Calculated properties

Task: estimate the MACE-MPA-0 (machine-learned potential) result for AgLiTa2S6 (space group Cmmm) (remark: without LO-TO splitting).
Answer: top optical phonon 390 cm-1

Task: estimate the MACE-MPA-0 (machine-learned potential) result for YSc3AlN5 (space group R3m) (remark: without LO-TO splitting).
Answer: top optical phonon 649 cm-1

Task: estimate the GFN1-xTB (tight binding) result for an atomically thin sheet of WSSe (uniaxial strain of +3% in the sheet plane, transverse to the shortest primitive vector) (remark: without LO-TO splitting).
Answer: top optical phonon 406 cm-1

Task: estimate the PET-OMat-S (machine-learned potential) result for HgSiNP (space group No. 156) (-0.75% [11-20] uniaxial strain) (remark: without LO-TO splitting).
Answer: top optical phonon 924 cm-1

Q: What does PET-OMat-S (machine-learned potential) give for YSb (space group Fm-3m) (on the lattice of YAs) (remark: without LO-TO splitting)?
A: The top optical phonon is 221 cm-1.

Task: estimate the PBE result for Sr2MgWO6 (space group I4/m) (-3% biaxial strain in the (001) plane) (remark: without LO-TO splitting).
Answer: top optical phonon 841 cm-1
Experimentally, unstrained Sr2MgWO6 (I4/m) has a highest zone-centre phonon of 857 cm⁻¹ (powder, Raman).

Task: estimate the PBEsol result for ordered In₀.₅Al₀.₅N (space group No. 156) (-0.5% [0001] uniaxial strain) (remark: without LO-TO splitting).
Answer: top optical phonon 711 cm-1

Q: What does LDA give for Ir2Si (space group P63/mmc) (at 10 GPa) (remark: without LO-TO splitting)?
A: The top optical phonon is 392 cm-1.

Q: What does Vashishta (force field) give for InP (applied [110]–[001] shear of +2.4%) (remark: without LO-TO splitting)?
A: The top optical phonon is 323 cm-1.
Experimentally, unstrained InP (zinc blende, F-43m) has a highest zone-centre phonon of 302 cm⁻¹ (confocal micro-Raman).

Task: estimate the LDA result for Si₂CGe (space group No. 156) (remark: without LO-TO splitting).
Answer: top optical phonon 721 cm-1

Q: What does PBEsol give for MgTiO₃ (space group No. 221) (remark: without LO-TO splitting)?
A: The top optical phonon is 642 cm-1.
When MgTiO3 (R-3) is measured, the highest zone-centre phonon is 714 cm⁻¹ (powder, 293 K, Raman spectroscopy).

Task: estimate the MACE-MPA-0 (machine-learned potential) result for ZrTi₃CrN₅ (space group No. 107) (remark: without LO-TO splitting).
Answer: top optical phonon 533 cm-1

Task: estimate the PBE result for ordered Sn₀.₂₅Si₀.₂₅Ge₀.₅ (space group No. 156) (-1.2% [11-20] uniaxial strain) (remark: without LO-TO splitting).
Answer: top optical phonon 363 cm-1

Task: estimate the PET-OMat-S (machine-learned potential) result for CoCuAl (space group No. 156) (remark: without LO-TO splitting).
Answer: top optical phonon 317 cm-1

Q: What does PET-OMat-S+D3(BJ) (machine-learned potential) give for TiSiC2 (space group R3m) (-0.75% biaxial strain in the (0001) plane) (remark: without LO-TO splitting)?
A: The top optical phonon is 764 cm-1.

Q: What does PBE give for MoSiC2 (space group P3m1) (+2.4% biaxial strain in the (0001) plane, other dimensions held) (remark: without LO-TO splitting)?
A: The top optical phonon is 710 cm-1.

Q: What does PBE give for rock-salt AgBr (space group Fm-3m) (remark: without LO-TO splitting)?
A: The top optical phonon is 68 cm-1.
In the lab, it shows a highest zone-centre phonon of 79 cm⁻¹ (290 K, far-infrared reflection).

Q: What does SevenNet-l3i5 (machine-learned potential) give for NiZnSn₂ (space group No. 164) (biaxially strained by -2% in the (0001) plane) (remark: without LO-TO splitting)?
A: The top optical phonon is 202 cm-1.

Task: estimate the LDA result for monoclinic NiP₂ (biaxially strained by +0.8% in the (100) plane) (remark: without LO-TO splitting).
Answer: top optical phonon 461 cm-1

Task: estimate the PET-OMAD-S (machine-learned potential) result for TaNbVN₃ (space group No. 156) (remark: without LO-TO splitting).
Answer: top optical phonon 628 cm-1

Q: What does LDA give for VN (space group No. 216) (remark: without LO-TO splitting)?
A: The top optical phonon is 572 cm-1.

Q: What does LDA give for Pb2TiSnO6 (space group P4/mmm) (remark: without LO-TO splitting)?
A: The top optical phonon is 798 cm-1.

Q: What does PBE give for a sheet of InGaSe2 (remark: without LO-TO splitting)?
A: The top optical phonon is 261 cm-1.

Task: estimate the revPBE+U result for GeTiO₃ (space group No. 99) (remark: without LO-TO splitting).
Answer: top optical phonon 852 cm-1